[HSE06] sulvanite Cu₃NbSe₄ in P4̄3m: volume per atom = 23.6 A^3/atom
[r2SCAN+U] rhombohedral La₂NiMnO₆ in R3̄: formation enthalpy = -2.84 eV per atom
[PBE] Zr₃BeC₃ in R3m, wavelength: 633, thickness: 10: C* = 5, solar absorptance of a flat surface = 50 %, visible light transmittance of a 10 nm thick film = 33 %, spectral bandwidth of optical hyperbolicity = 0.00 eV
[an independent-particle absorption spectrum (r2SCAN+D4, shifted to HSE06's gap)] 3R-MoTe₂ (remark: by direct transitions alone, 0.19 eV above the indirect gap): photon energy at which the absorption coefficient reaches 1 μm⁻¹ = 1.47 eV
[HSE06] BaSr2TiO5 in Immm: calculated band-gap energy = 4.31 eV
[the Bethe-Salpeter equation (on r2SCAN's bands)] YSbBr6 in P312: BSE-calculated electron–hole binding energy of the lowest-lying spin-singlet exciton = 0.577 eV, energy of the first bright exciton relative to the lowest singlet exciton = 0.000 meV, total oscillator strength of the lowest bright exciton = 5.73 per nm³, f_osc (first bright exciton, optimal polarization) = 8.6 per nm³, singlet–triplet energy gap ΔEST = 766.7 meV
[r²SCAN] ZnAu₂SiO₄ in P4₂/nnm: crystallographic density Dx = 8.19 g/cm³, energy relative to competing phases = 110 meV atom⁻¹, cohesive energy of the solid = 4.52 eV per atom
[r²SCAN] K₃Pd₇B₂ in R3̄m: current spin polarization P (majority minus minority) = 0.0 %, minimum plasma frequency over all directions = 2.66 eV, max. eigenvalue of the ωp tensor = 3.45 eV, ρλ product = 29.0 10⁻¹⁶ Ω m², ρλ figure of merit along the optimum axis = 26.4 10⁻¹⁶ Ω m², worst-axis ρλ product = 36.3 10⁻¹⁶ Ω m²
[r²SCAN] Ba₆AgInN₂ in Cm: calculated band-gap energy = 0.00 eV
[an optimally tuned hybrid (PBE-based, with a spin-orbit correction)] Cs₂PoSe₃ in Cm: calculated difference between the minimum direct gap and the fundamental gap with the optimally tuned hybrid functional = 0.32 eV
[r2SCAN+rVV10] Sr₂Au₆Cd₅O₂ in I4/mmm, spin-paired calculation: formation enthalpy = -0.87 eV per atom
[r²SCAN] PdTlSb in P213: formation enthalpy = -0.16 eV per atom
[r2SCAN+rVV10] Ga4P4Se3S13 in P1: energy relative to competing phases = 11 meV atom⁻¹
[r²SCAN] Pd₂AuH₂ in I4/mmm: formation enthalpy = -0.04 eV per atom
[r²SCAN] Zn₃FeO₄ in I4̄2m: crystallographic density Dx = 5.49 g/cm³, energy relative to competing phases = 90 meV atom⁻¹, cohesive energy of the solid = 4.05 eV per atom
[r²SCAN] HgTiO₃ in R3c: calculated Kane energy EP of the lowest direct interband transition = 0.14 eV
[r²SCAN] PdCuSn₂ in P3̄m1: formation enthalpy = -0.25 eV per atom
[r²SCAN] Li₄Pd₂HF in P6̄m2: crystallographic density Dx = 4.94 g/cm³, energy relative to competing phases = 63 meV atom⁻¹, cohesive energy of the solid = 3.27 eV per atom, density of states at the Fermi energy = 0.13 per eV per atom
[PBE] Zr₂AlC MAX phase: formation enthalpy = -0.68 eV per atom
[r2SCAN+rVV10] SiSe₂ in I4̄2d: volume per atom = 25.6 A^3/atom; vs observed: SiSe2 (Ibam): volume 28.25 Å³/atom (diffraction)
[r²SCAN] Pd₂PtTl₃ in Cccm: crystallographic density Dx = 13.02 g/cm³, energy relative to competing phases = -1 meV atom⁻¹, cohesive energy of the solid = 3.58 eV per atom, density of states at the Fermi energy = 0.40 per eV per atom
[r2SCAN+rVV10] AgScSe₂ in R3̄m: formation enthalpy = -1.25 eV per atom
[r²SCAN] Pb3In2Se6 in C2/m: formation enthalpy = -0.61 eV per atom
[r²SCAN] MgCo₃SiB in P6̄2m, spin-paired calculation: volume per atom = 10.3 A^3/atom